{"formula": "VB2F8", "sg": "No. 12", "xc": "PBEsol+DMFT", "maximum long-time d-shell magnetic moment in the paramagnetic phase [μB]": 2.988, "max. instantaneous d moment [μB]": 3.001}
{"formula": "ZnZr4In5", "sg": "No. 123", "xc": "GGA-PBEsol", "E_form [eV/atom]": -0.26}
{"formula": "Mg4Nb2O9", "sg": "No. 176", "xc": "GGA-PBEsol", "theoretical smallest direct gap [eV]": 3.984}
{"formula": "MgCdZnSe2S", "sg": "P1", "case": "P1 order with 56% unlike pairs", "xc": "HSE", "mass density [g/cm³]": 4.369, "average nearest-neighbor distance ⟨dNN⟩ [angstrom]": 2.470, "a [angstrom]": 8.225, "unit-cell parameter b [angstrom]": 8.233, "c lattice constant [angstrom]": 9.269}
{"formula": "C4H6O2", "sg": "No. 14", "xc": "GW (G0W0 from PBE)", "theoretical smallest direct gap [eV]": 8.641}
{"formula": "NiB4", "sg": "No. 166", "case": "under biaxial strain of +1.6% in the (0001) plane", "xc": "DFT-LDA", "N(E) within ~0.2 eV of EF [states/eV per atom]": 0.180, "total energy per atom referenced to zero strain [meV per atom]": 4.785, "average in-plane stress (tensile positive) [GPa]": 6.805}
{"formula": "Ti2NiZn5", "sg": "No. 139", "case": "under biaxial strain of -1% in the (110) plane", "xc": "GGA-PBEsol", "N(E) within ~0.2 eV of EF [states/eV per atom]": 0.676, "total energy per atom referenced to zero strain [meV per atom]": 0.950, "average in-plane stress (tensile positive) [GPa]": -1.184}
{"formula": "CsInBiH", "sg": "No. 156", "xc": "r²SCAN+rVV10", "remark": "doubtful", "theoretical smallest direct gap [eV]": 0.233}
{"formula": "NaCu2SbS4", "sg": "No. 121", "case": "keeping the AgCu2SbS4 lattice", "xc": "SCAN0", "theoretical smallest direct gap [eV]": 2.072}
{"formula": "V2Mn3Al", "sg": "No. 65", "xc": "GGA-PBEsol", "remark": "doubtful", "V/N [A^3/atom]": 11.7}
{"formula": "ordered Ta1.5Nb0.5Mo", "sg": "No. 139", "case": "I4/mmm-ordered, unlike-pair fraction 67%", "xc": "GGA-PBEsol", "N(E) within ~0.4 eV of EF [states/eV per atom]": 0.975, "relative energy E_rel (reference: P4/mmm ordering) [meV per atom]": 8.420}
{"formula": "In3AsSb2", "sg": "No. 164", "case": "+1.6% strain along [0001], no Poisson relaxation", "xc": "HSE", "theoretical band gap [eV]": 0.00}
{"formula": "BeHgZnCdS4", "sg": "No. 8", "xc": "HSE", "mass density [g/cm³]": 5.114, "average nearest-neighbor distance ⟨dNN⟩ [angstrom]": 2.281, "a [angstrom]": 12.85, "unit-cell parameter b [angstrom]": 3.848, "c lattice constant [angstrom]": 6.849, "β (conventional cell) [deg]": 98.76}
{"formula": "beta-quartz silicon dioxide", "xc": "MACE-MPA-0+D3(BJ) (machine-learned potential)", "V/N [A^3/atom]": 13.8, "experiment": "volume = 13.23 Å³/atom (diffraction)"}
{"formula": "In2BiAs", "sg": "No. 115", "xc": "SevenNet-0+D3(BJ) (machine-learned potential)", "bulk modulus [GPa]": 42}
{"formula": "Zr2MoGe2", "sg": "No. 127", "xc": "GGA-PBEsol", "E_form [eV/atom]": -0.75}